With r2SCAN, we obtain for interstitial C in MgCu5 (R32) an effective volume of one added carbon atom of 8.8 Å³ and a ΔM$_{tot}$ of the cell on adding one C atom of 0.00 Bohr magnetons.
With r²SCANh, we obtain for HgCd$_8$Be$_7$O$_{16}$ (I$\bar{4}$, #82) an E$_{form}$ of -1.81 eV/atom.
With r2SCAN, we obtain for a neutral Ti vacancy in Ti4Co4Ge7 (I4/mmm) (Ti-rich) a defect formation enthalpy ΔH$_f$ of 2.26 eV.
Calculations on orthorhombic InVO$_4$ with PBE0 yield an average volume per atom of 13.6 Å³ per atom. Experimentally, it has a volume of 13.53 Å³/atom (diffraction).